{"compound": "(10-10)-oriented RbCs5Cl6 surface", "space_group": "P-3m1, no. 164", "system": "8.4 Å film", "method": "GGA-PBEsol", "ionisation energy [eV]": 5.38}
{"compound": "(10-10)-oriented Ca2PbF6 surface", "space_group": "P-3m1, no. 164", "system": "13.7 Å film", "method": "r2SCAN+rVV10+SOC", "remark": "doubtful: it includes the strain energy of another functional's geometry", "specific surface energy [J m⁻²]": 0.79}
{"compound": "(10-10)-oriented ZnAgLi6 surface", "space_group": "R-3m, no. 166", "system": "6.5 Å film", "method": "GGA-PBEsol", "D(E) averaged from about 0.2 eV below to about 0.2 eV above EF [states/eV per atom]": 0.414}
{"compound": "(11-20)-oriented Al2CTe surface", "space_group": "R3m, no. 160", "system": "9.1 Å film", "method": "HSEsol", "ionisation energy [eV]": 4.86}
{"compound": "ordered Mg0.5Zn0.5Se", "space_group": "P3m1, no. 156", "system": "neutral Se-site vacancy (VSe) (next to 3 Mg and 1 Zn), 36-atom cell", "method": "PBE0@PBE", "calculated widest band gap in the vicinity of the Fermi level [eV]": 3.420, "calculated E_gap (HOMO-LUMO) [eV]": 3.420}
{"compound": "LaFe2Ge2", "space_group": "I4/mmm", "system": "(100) surface, 8.2 Å film", "method": "MACE-MPA-0 (machine-learned potential)", "specific surface energy [J m⁻²]": 1.20}
{"compound": "(11-20)-oriented Ga2InPAs2 surface", "space_group": "P3m1, no. 156", "system": "8.2 Å film", "method": "PBE0", "calculated electronic band gap [eV]": 2.49}
{"compound": "Fe3Mn", "space_group": "Cmmm, no. 65", "method": "GGA-PBE", "unit-cell edge length a [Å]": 2.806, "unit cell dimension b [Å]": 3.990, "unit-cell parameter c [Å]": 8.043}
{"compound": "ordered Cd0.25Hg0.75Te", "space_group": "P-43m, no. 215", "method": "Stillinger-Weber (force field)", "mean atomic volume [A^3/atom]": 33.8}
{"compound": "KCsSe3", "space_group": "Cmc21, no. 36", "method": "DFT-LDA", "mixing energy relative to Cs2Se3 and K2Se3 in the Cmc21 structure [meV per atom]": 7.746, "hole effective mass mh* harmonically averaged over directions [m_0]": 2.199}
{"compound": "rhombohedral graphite (C)", "system": "2D sheet, 1 layer", "method": "GGA-PBE", "remark": "doubtful", "work function φ [eV]": 4.24, "measured": "C (bilayer graphene on H-terminated SiC, P63/mmc): work function = 4.92 eV (few layers, 2 layers, frequency-modulated Kelvin probe force microscopy)"}
{"compound": "(1 1 1)-oriented L12 Fe3Al surface", "system": "4.2 Å film", "method": "GGA-PBEsol", "calculated electronic band gap [eV]": 0.00, "measured": "bulk Fe3Al (Fm-3m): band gap = 0 eV (metallic, no gap)"}
{"compound": "NbTiB4", "space_group": "P6/mmm, no. 191", "method": "r²SCAN", "unit-cell edge length a [Å]": 3.065, "unit-cell parameter c [Å]": 6.543}
{"compound": "L10 NiCu", "space_group": "P4/mmm", "system": "(110) surface, 14.0 Å film", "method": "PW91", "work function φ [eV]": 4.92}
{"compound": "(11-20)-oriented W2CO surface", "space_group": "P3m1, no. 156", "system": "4.4 Å film", "method": "GGA-PBEsol", "specific surface energy [J m⁻²]": 1.71}
{"compound": "ordered Li4In2Al0.5Ga0.5As", "space_group": "C2/m, no. 12", "method": "MACE-MPA-0 (machine-learned potential)", "mean atomic volume [A^3/atom]": 17.9}
{"compound": "Pb3Se2Te", "space_group": "Immm, no. 71", "system": "neutral Se antisite on the Pb site (SePb) (site 1 of 2), 30-atom cell", "method": "PBE0@PBE", "calculated widest band gap in the vicinity of the Fermi level [eV]": 1.544, "calculated E_gap (HOMO-LUMO) [eV]": 1.544}
{"compound": "ordered Ga0.75Al0.25As", "space_group": "Amm2, no. 38", "system": "neutral interstitial Ga (Ga_i), 32-atom cell", "method": "GGA-PBEsol", "maximum host-atom displacement Δr_max [Å]": 0.209}
{"compound": "rutile SnO2", "space_group": "P42/mnm", "system": "(001) surface, 6.4 Å film", "method": "GGA-PBEsol", "electron affinity (EA) [eV]": 6.11, "measured": "SnO2 (P42/mnm): electron affinity = 5 eV"}
{"compound": "FeCu4Al5", "space_group": "P4/mmm", "system": "Ru substituting for Fe, 1 in 4", "method": "GGA-PBEsol", "substitution energy E_sub [eV]": -0.58}
{"compound": "B32 GaLi", "system": "neutral Ga-site vacancy (VGa), 32-atom cell, Li-rich", "method": "DFT-LDA", "remark": "doubtful: it includes the strain energy of another functional's geometry", "defect formation enthalpy ΔHf [eV]": 0.01}
{"compound": "Pd3PtGe2Si2", "space_group": "Pm", "method": "PET-MAD-S 1.6 (machine-learned potential)", "formation energy from the elements [eV atom⁻¹]": -0.49}
{"compound": "Mn2Pd3Ni3", "space_group": "P-4m2", "system": "Ti substituting for Mn (next to 4 Ni and 8 Pd), 1 in 8", "method": "MACE-MPA-0 (machine-learned potential)", "substitution energy E_sub [eV]": -1.61}
{"compound": "Li3Cl2I", "space_group": "I4/mmm, no. 139", "method": "DFT-LDA", "incompressibility [GPa]": 32}